Calculated properties

orthorhombic Sr4SiTeSe (I2_12_12_1), (001) facet, slab: large by the study of adsorption in HSE06+D4 (starting from r2SCAN+rVV10's structures) (remark: at this coverage) => hydrogen adsorption energy E_ads at the HSE06-D4 level -0.35 eV
tetragonal Fe4ZrHfSi2 (P4/mmm) by TASK => theoretical TASK band gap indirectness (E_dir − E_g) 0.00 eV
monoclinic Cu3PSe3S (Cm) by HSEsol => magnetization M 0.0 μ_B/atom
rhombohedral Sn2SrP2 (R-3m) by r2SCAN+rVV10 => magnetization M 0.0 μ_B/atom
orthorhombic NiK2O3 (Pnma) by r2SCAN+U => volume 15 Å^3/atom
monoclinic Hf8RaC2N8 (Pm), ISPIN = 1 by r²SCAN => theoretical bandgap 0.0 eV
monoclinic CdS (C2/m) by r2SCAN+rVV10 => rigidity modulus 11 GPa, modulus of elasticity in tension 29 GPa [measured: CdS (P63mc): shear modulus 15 GPa, Young's modulus 45 GPa]
Zr4C3As (P63/mmc), (0001) surface by r²SCAN => work function 5.6 eV
Tm2O2(CN2) (P-3m1) by HSE (remark: 4f levels left out) => theoretical bandgap 5.3 eV
orthorhombic TiCuO3 (Imm2) by r2SCAN+U => volume 10 Å^3/atom
orthorhombic MgSrGe (Pnma) by HSE => theoretical bandgap 0.4 eV
monoclinic V4CsO8 (Cm), (11-2) facet by r²SCAN (remark: may be polar) => surface energy γ 0.4 J/m^2
orthorhombic Sc2PbSe4 (Pnma) by DD-r2SCANH with spin-orbit coupling => theoretical bandgap 1.8 eV
hexagonal In2Ag3Sc (P-62m) by r²SCAN => formation energy -0.1 eV atom⁻¹
Sc2Nb2AlC2Cl (P-6m2) by r²SCAN => rigidity modulus 96 GPa, modulus of elasticity in tension 233 GPa
orthorhombic CuNbSi (Pnma) by r²SCAN => crystallographic density D_x 7.33 g/cc, E_compound − E_competing phases 23 meV/atom, cohesive energy (E_coh) 5.50 eV atom⁻¹, density of states at the Fermi energy 0.11 per eV per atom
orthorhombic Sc2Ca2O5 (Cmcm) by r2SCAN+rVV10 => volume 12 Å^3/atom
ilmenite-type VMnO3 (P-1) by r²SCAN => magnetization M 0.0 μ_B/atom
hexagonal BN (P-62c) by r2SCAN+rVV10 => magnetization M 0.0 μ_B/atom
double perovskite MoMgSr2O6 (I4/m) by r²SCAN => volume 12 Å^3/atom [measured: MoMgSr2O6 (P-1): volume 12.27 Å³/atom (diffraction)]
orthorhombic ZnSrO2 (Pnma) by r2SCAN+U, scaled to measurement => photoluminescence (PL) emission energy of divalent manganese from r2SCAN with a Hubbard U correction 2.20 eV
La2Po2O7 (Fd-3m) by r²SCAN => formation energy -2.3 eV atom⁻¹
orthorhombic Al2MgTe3Se (Aem2), (110) facet by r2SCAN+rVV10 (remark: perhaps lowered by a distortion) => surface energy γ 0.5 J/m^2
trigonal Mg8Cu3SbO12 (P-31m) by r²SCAN => magnetization M 0.0 μ_B/atom